Calculated properties

With PBEsol+DMFT, we obtain for GaMnRh2 [P4/mmm] a largest lasting moment of a d shell in the paramagnet of 3.832 μB and a largest instantaneous moment of a d shell of 3.956 μB.
Calculations on UPt [Cmcm] ((001) plane strained biaxially by +3.6%, remaining dimensions unchanged) with PBEsol+SOC (remark: doubtful: a label or description may not fit the structure that was computed) yield a magnetic moment of 0.47 μB per atom. In experiments on unstrained UPt (CrB type, Cmcm), the saturation moment per atom is 0.113 μB.
With DFT-r2SCAN, we obtain for Au2GeTe3 [Imm2] a formation energy of -0.04 eV per atom.
With MN12-SX, we obtain for C8H4N2Se2 [P21/c] (at a pressure of 1 GPa) a calculated smallest direct gap of 3.651 eV.
Calculations on BaGa2Al2O7 [R32] with DFT-r2SCAN yield a volume of 18.2 Å³ per atom.
Calculations on TaCo4 [I4/m] with DFT-r2SCAN yield a density of states within about 0.2 eV of the Fermi level of 0.798 states/eV per atom, a spin polarisation near the Fermi level of -51.17 % and a largest spin moment on one atom of 1.596 μB.
With r2SCAN+D3(BJ), we obtain for Ti2Pt3S3Se7 [P3m1] (+5.4% [11-20]/[1-100] shear strain) a density of states within about 0.4 eV of the Fermi level of 0.222 states/eV per atom, an energy relative to the unstrained cell of 10.12 meV/atom and a shear stress of 2.879 GPa.
With DFT-HSE06, we obtain for In3GaAl3P7 [R3m] a calculated band gap of 1.95 eV.
With DFT-PBEsol, we obtain for ordered Ag2CdSi0.5Ge0.5S4 [Pm] (-2% isotropic strain within the (001) plane) a calculated band gap of 0.83 eV.
With DFT-PBEsol, we obtain for DyCu3B2 [P6/mmm] a density of 8.906 g/cm³, a mean distance to the nearest neighbour of 2.277 Å, a lattice constant a of 5.060 Å, a lattice constant c of 3.151 Å and a mean distance from the Cu site to its 4 nearest neighbours of 2.148 Å.
With OFR2, we obtain for AlB2-type chromium diboride [P6/mmm] (remark: doubtful) a formation energy of -0.31 eV per atom. As measured, it has a formation enthalpy of -119 kJ/mol (at 298 K, by solute-solvent drop calorimetry).
With DFT (LDA), we obtain for MgO [Fm-3m] a bulk modulus of 161 GPa. Measurements on MgO (Fm-3m) find a bulk modulus of 162.8 GPa (298 K, isothermal).